DFT results

| compound | symmetry | system | method | remark | result | experiment |
|---|---|---|---|---|---|---|
| ordered Hf₀.₅Zr₀.₅(11-20) slab | P-6m2 | 9.6 Å thin film | GGA-PBE | - | surface energy γ 1.7 J m⁻² | - |
| Pb₂SnSe₃ | P-3m1 | V(Pb)×, 24-atom supercell, elemental reference states | LAK | doubtful: it includes the strain energy of another functional's geometry | defect formation energy 1.1 eV | - |
| monoclinic ZrO2 | P21/c | (010) surface, 7.9 Å film | r²SCAN | - | VBM depth below vacuum 3.9 eV | - |
| hexagonal palladium silicide(10-10) slab | - | 5.6 Å thin film | GGA-PBEsol | - | nearest-neighbor distance averaged over all atoms 2.388 Å; film thickness (nucleus to nucleus) 4.158 Å; shortest interatomic distance d_min 2.376 Å | - |
| In₂Ga₃AlSb₅As | Cm | - | PW91 | doubtful: it includes the strain energy of another functional's geometry | mixing energy relative to In₂Ga₃AlAs₆ and In₂Ga₃AlSb₆ in the Cm structure 15.72 meV/atom | - |
| Hf4SeS3Te4 | - | sheet | GGA-PBE | - | enthalpy of formation -1.2 eV per atom | - |
| ordered Si₀.₅Ge₀.₅(010) slab | Imm2 | H-passivated thin film, t = 19.4 Å | GGA-PBE | - | electron affinity 3.9 eV | - |
| HfTaC₂ | R-3m | - | rev-vdW-DF2 | - | density of states N(E) averaged over approximately E_F ± 0.2 eV 0.278 states/eV per atom; ⟨v_F⟩ 7.496 10⁵ m/s | - |
| ordered Zn₀.₇₅Cd₀.₂₅Te | P-43m | - | B3LYP | - | calculated band gap E_g 2.1 eV | - |
| Hf₆C₅(110) slab | C2/m | 9.3 Å thin film | GGA-PBEsol | - | WF 2.9 eV | - |
| cadmium(II) chloride(001) slab | Pnnm | 9.7 Å thin film | DFT-LDA | - | VBM depth below vacuum 7.5 eV | - |
| Al₃NPAs(010) slab | Imm2 | 3.7 Å thin film | GGA-PBEsol | - | calculated E_g (direct) 1.157 eV | - |
| molybdenite (molybdenum disulphide) | P6₃/mmc | V(S)×, 24 atoms per supercell | rev-vdW-DF2 | - | average outward displacement of the defect's nearest neighbors -0.026 Å; maximum host-atom displacement Δr_max 0.038 Å | - |
| HfGa(11-20) slab | P-6m2 | 7.8 Å thin film | GGA-PBE | - | nearest-neighbor distance averaged over all atoms 2.843 Å; film thickness (nucleus to nucleus) 5.966 Å; shortest interatomic distance d_min 2.805 Å | - |
| nickel | - | - | GGA-PBEsol | - | density of states N(E) averaged over approximately E_F ± 0.4 eV 1.506 states/eV per atom; spin polarization P close to the Fermi level -66.73 %; highest spin magnetic moment among all atomic sites 0.644 μB | ordered moment = 0.6 μB (for Ni, reduced to saturation at 0 K) |
| shandite Rh₃Sn₂S₂ | - | Bi(S), site fraction 1/8 | GGA-PBEsol | doubtful | density of states N(E) averaged over approximately E_F ± 0.4 eV 0.445 states/eV per atom | - |
| WVS₄ | Pmmn | 2D sheet, layer number N = 1 | rev-vdW-DF2 | - | cleavage energy E_cl 0.4 J m⁻² | - |
| scandium niobate | Cmc2₁ | - | DFT-LDA | doubtful: it includes the strain energy of another functional's geometry | enthalpy of formation -3.3 eV per atom | - |
| Ag3W | Fm-3m | - | SevenNet-0 (machine-learned potential) | doubtful: the cell and its end members may not have kept one structure | enthalpy of mixing ΔH_mix with respect to pure Im-3m tungsten and Im-3m silver 796.3 meV/atom | - |
| Cu5As2O10 | P-1 | - | GGA-PBEsol | - | cell volume per atom 11 Å³/atom | - |
| HfSTe | P3m1 | 2D sheet, layer number N = 1 | DFT-LDA | - | density of states N(E) averaged over approximately E_F ± 0.2 eV 0.246 states/eV per atom | - |
| Ta₂PdS₆ | C2/m | Sb(S) (site 1 of 3), site fraction 1/18 | PBE+D3(BJ) | - | ΔE_sub 2.0 eV | - |
| Li₂MnCoAs₂(001) slab | P-4m2 | 12.4 Å thin film | GGA-PBE | doubtful | magnetic moment per atom 0.3 μ_B/atom | - |
| ordered W₀.₅Mo₀.₅O₃ | Pm | - | GGA-PBE | doubtful | harmonic average of the effective mass of holes over crystal directions 1.753 m_e | - |